Calculated properties

Au₂KAsP₂ [C2/c, No. 15] / r2SCAN+rVV10 / E_form: -0.30 eV per atom
SnTl₂S₃ [C2/m, No. 12] / r2SCAN+rVV10 / E_form: -0.50 eV per atom
Ir₃Y₂Si₅ [Ibam, No. 72] / DFT (PBEsol) / E_form: -1.04 eV per atom
Mn2TiNbO6 [R3] / DFT (r2SCAN) / E_form: -2.59 eV per atom
TiMoBr2Cl4 [P2/c] / r2SCAN+U+rVV10 / E_form: -1.46 eV per atom
ferroelectric RbH₂PO₄ / r2SCAN+rVV10 / E_form: -1.99 eV per atom; vs experimental value: RbH2PO4 (I-42d): formation enthalpy -1562.9 kJ/mol (298 K)
SrBiO2I [P21/m] / r2SCAN+rVV10 / E_form: -2.03 eV per atom
CeCs₂I₄Cl₂ [I4/mmm, No. 139] / r2SCAN+rVV10 / E_form: -1.85 eV per atom
Ni₃Y₂Ge₃Si₂ [C2, No. 5] / DFT (r2SCAN) / E_form: -0.70 eV per atom
Li₃SO₄Br [R3m, No. 160] / DFT (PBE) / E_form: -1.78 eV per atom
CeIr4Os3O12 [P-1] / r2SCAN+U / E_form: -0.95 eV per atom
Al₄RuTbGe₂ [R3̄m, No. 166] / DFT (r2SCAN) / E_form: -0.54 eV per atom
RuCoCeAs₂ [Cmme, No. 67] / DFT (r2SCAN) / E_form: -0.76 eV per atom
TiAsSe [C2/m, No. 12] / r2SCAN+rVV10 / E_form: -1.00 eV per atom
Au₃Tm [Pmma, No. 51] / DFT (PBE) / E_form: -0.71 eV per atom
Cd₂CaF₆ [Immm, No. 71] / DFT (r2SCAN) / E_form: -3.08 eV per atom
RbLuS₂O₈ [P3̄m1, No. 164] / DFT (r2SCAN) / E_form: -2.23 eV per atom
U2O3Cl4 [C2/m] / r2SCAN+rVV10 / E_form: -2.70 eV per atom
jadeite (NaAlSi2O6) [C2/c] / DFT (r2SCAN) / E_form: -3.01 eV per atom; vs experimental value: formation enthalpy -3030.9 kJ/mol (jadeite, 298 K)
BeZnSe₂ [I4̄2d, No. 122] / hybrid DFT (HSE06) / E_form: -0.89 eV per atom
TiAg [P4/mmm] / DFT (r2SCAN) / E_form: 0.07 eV per atom; vs experimental value: TiAg (P4/nmm): formation enthalpy -3.199 kJ/mol (powder, direct synthesis calorimetry)
SnTl₂F₆ [Fm3̄m, No. 225] / r2SCAN+rVV10 / E_form: -2.45 eV per atom
Hf₂NaRb₃S₆ [C2/m, No. 12] / DFT (r2SCAN) / E_form: -1.71 eV per atom
Li4Ba3N [P63/m] / DFT (r2SCAN) / E_form: -0.15 eV per atom